HSE predicts that In4GaP4As [I-4m2, tetragonal] has a unit-cell edge length a of 4.132 Å, a c lattice constant of 29.40 Å, a mass per unit volume of 4.816 g/cm^3, an average distance from each atom to its closest neighbor of 2.518 Å, a min. In–1NN distance of 2.548 Å and a longest In bond length in the first coordination shell of 2.608 Å. r²SCAN gives Sn3ZrSe8 [P-3m1] a hole effective mass (harmonic mean over directions) of 0.319 m0. r²SCAN gives AgLiSn2Br6 [R3, rhombohedral] a hole effective mass (harmonic mean over directions) of 5.658 m0. In the lab, GeTe (Fm-3m) shows a volume of 27.16 Å³/atom (diffraction). HSE gives rocksalt germanium(II) telluride a volume of 26.4 Å³/atom. PBEsol+D3(BJ) gives Al8Ga [I4/mmm, tetragonal] a near-Fermi-level density of states (DOS, window half-width ≈ 0.2 eV) of 0.413 states/eV per atom. When MnV2O6 (C2/m) is measured, the formation enthalpy is -477.9 kcal/mol (298 K, calorimetry). r²SCAN predicts that brannerite-type manganese(II) metavanadate [C2/m, monoclinic] has an E_form of -2.47 eV atom⁻¹. HSE predicts that Ca2AuSb [I4/mmm] has a maximum zone-centre vibrational frequency of the computational cell of 229.4 1/cm. r²SCAN predicts that Sr2TaNbO7 [Cm, monoclinic] (-1.5% biaxial strain parallel to (001)) has an E_strain of 2.208 meV per atom and an avg. in-plane stress (+ = tension) of -1.362 GPa. rev-vdW-DF2 gives BaH2CdO2Cl2 [P3m1, trigonal] an average electron effective mass of 0.44 m0. r²SCAN gives TiRu3C [Pm-3m] a near-Fermi-level density of states (DOS, window half-width ≈ 0.2 eV) of 0.259 states/eV per atom, an orientationally averaged unscreened plasma frequency of 3.974 eV and a direction-averaged ρλ of 17.34 10⁻¹⁶ Ω m². r²SCAN predicts that Mg2Zn5STe6 [R3m, rhombohedral] has a calculated smallest valence-to-conduction band gap at the same k-point of 0.963 eV. GLLB-SC gives zincblende SiGe (P = 4.5 GPa) a calculated smallest valence-to-conduction band gap at the same k-point of 2.747 eV. GGA-PBEsol predicts that MgSc2N [P63/mmc] has a near-Fermi-level density of states (DOS, window half-width ≈ 0.2 eV) of 0.970 states/eV per atom, a c11 of 166.9 GPa, a c12 of 64.55 GPa, a c13 of 25.07 GPa, a c33 of 150.7 GPa and a c44 of -2.76 GPa. PET-MAD-S 1.6 (machine-learned potential) predicts that Na6OPo2 [P-3m1, trigonal] has an isotropic shear modulus μ (Hill approximation) of 14.38 GPa, a polycrystalline Young's modulus (Hill) of 35.63 GPa, a c11 of 46.11 GPa, a c12 of 12.48 GPa, a c13 of 14.17 GPa and a c33 of 32.96 GPa. GGA-PBEsol gives NaLiS2 [P-6m2, hexagonal] (remark: doubtful: the gap is so narrow that the bands may be inverted) a hole effective mass (harmonic mean over directions) of 0.848 m0. r²SCAN predicts that Nb2RuAl3 [R-3m, rhombohedral] has an out-of-plane (c-axis) ρλ product of 13.70 10⁻¹⁶ Ω m². In experiments on Ca2CdTeO6 (P21/c), the band gap is 3.9 eV (powder, diffuse reflectance). HSE predicts that Ca2CdTeO6 [R3, rhombohedral] has a calculated energy gap of 3.74 eV. SevenNet-0 (machine-learned potential) predicts that Sr2CuO3 [Immm] (+1.2% biaxial strain in the (001) plane) has an E_strain of 2.071 meV per atom and an avg. in-plane stress (+ = tension) of 1.819 GPa. TM predicts that Na2TiCrSe4 [P2/m] has a spin polarization around the Fermi energy of 97.62 % and a maximum spin magnetic moment on a single atom of 3.109 Bohr magnetons. mBEEF gives Ag2AlBSe4 [I-4] a hole effective mass (harmonic mean over directions) of 0.846 m0. DD-RSH-CAM gives LaLiOSe [P4/nmm, tetragonal] a calculated energy gap of 4.33 eV. DFT-LDA gives CsHO [Cmc2_1, orthorhombic] ((001) biaxial strain, ε_∥ = +3%, ε_⊥ = 0) (remark: without LO-TO splitting) a highest phonon wavenumber at q = 0 (without LO–TO splitting) of 2946 1/cm. GGA-PBEsol gives Sr2PdZn [R3m] a volume of 32.1 Å³/atom. r²SCAN predicts that Nb3VZn2C2 [P3m1, trigonal] has a volume of 13.9 Å³/atom. G0W0+BSE gives BaCaBiSbO6 [R3, rhombohedral] a binding energy of the first direct exciton of 0.413 eV, an E_X (lowest bright state) of 3.455 eV and a RI at 589 nm (incl. excitons) of 2.340. GGA-PBEsol gives Cu3AsTe4 [P-43m, cubic] (P = 0.5 GPa) a lowest Γ-point phonon frequency excluding acoustic modes (imaginary reported as negative) of 42.57 1/cm. GGA-PBEsol predicts that TaVGe [P4/nmm] has an E_form of -0.42 eV atom⁻¹. Experimentally, unstrained ZnP2 (P41212) has a band gap of 2.21 eV (optical spectra). HISS predicts that alpha-zinc diphosphide [P4_32_12, tetragonal] ((001) biaxial strain, ε_∥ = +3%, ε_⊥ = 0) has a calculated energy gap of 2.46 eV. When B2S3 (phase not stated) is measured, the band gap is 3.7 eV. HSE gives B2S3 (boron trisulfide) [Cmc2_1, orthorhombic] a calculated energy gap of 3.04 eV. r²SCAN gives Mg2Cd4SeSTe4 [Cm] an average electron effective mass of 0.14 m0. LDA+U gives LiMn3S4F2 [P-3m1] (+2% uniaxial strain along [11-20]) a total magnetic moment per atom of 1.20 μB per atom. HSE predicts that MgAu3B [Pm-3m, cubic] has a calculated energy gap of 0.00 eV.